Computed values

[r2SCAN] TiTa3NbC5 (R3m), Pb substituting for Ta (site 3 of 3), 16.7% Pb: density of states within about 0.4 eV of the Fermi level = 0.257 states/eV per atom
[PBEsol] FeMoSi2 (P21): volume = 12.6 Å³/atom
[PBEsol] (1 1 0) NbW₆ surface (C2/m), 13.2-Å-thick slab: theoretical band gap = 0.00 eV
[r2SCAN] AuCu₃Sn₄ (C2), V_Cu⁰ defect (site 2 of 3), periodic cell with 32 atoms: density of states within about 0.4 eV of the Fermi level = 0.315 states/eV per atom
[PBEsol] yttrium trifluoride (YF₃) (Pm3̄m): static permittivity = 6.3; vs experiment: YF3 (Pnma): static permittivity 8.573 (along a, 295 K, polarized infrared reflectance)
[PBE0@PBE] (1 1 0) Ge₂Si₃ surface (C2/m), H-passivated thin film, t = 7.7 Å: ionization energy = 5.56 eV
[rSCAN] YCl, sheet: density of states within about 0.4 eV of the Fermi level = 1.119 states/eV per atom
[PBEsol] Si3H, sheet, with F for the outermost H: ionization energy = 6.55 eV
[MACE-MPA-0 (machine-learned potential)] Nb₂CN (R3̄m): volume = 11.2 Å³/atom
[PBE] TiSi2-type titanium digermanide: volume = 16.2 Å³/atom; vs experiment: volume 15.97 Å³/atom (diffraction)
[PBEsol] Ti2CoAl3 (P4mm), Zn substituting for Al (next to 8 Al, 1 Co and 4 Ti), 8.33% Zn: density of states within about 0.4 eV of the Fermi level = 0.762 states/eV per atom, spin polarisation near the Fermi level = -0.81 %, net spin moment of the cell = 1.028 μB, largest spin moment on one atom = 0.354 μB
[PBEsol+D3(BJ)] CaGa₂, thin film exposing the (101̄0) face, roughly 8 Å in thickness, outermost Ga sites occupied by In (remark: doubtful): density of states within about 0.2 eV of the Fermi level = 0.542 states/eV per atom
[PET-MAD-S 1.6 (machine-learned potential)] strontium subnitride (Sr₂N) (R3̄m), (112̄0) facet, 9.6-Å-thick slab: surface energy = 0.64 J/m2
[PBE] BaSrO₂ (P4/mmm): mean electron mass = 0.52 m_e
[PET-OMAD-S+D3(BJ) (machine-learned potential)] Bi2Sb2S3Te2Se (Cm): volume = 25.3 Å³/atom
[GFN1-xTB (tight binding)] GeSi₂ (P3̄m1): theoretical widest gap near the Fermi level = 0.491 eV, theoretical gap between filled and empty levels = 0.491 eV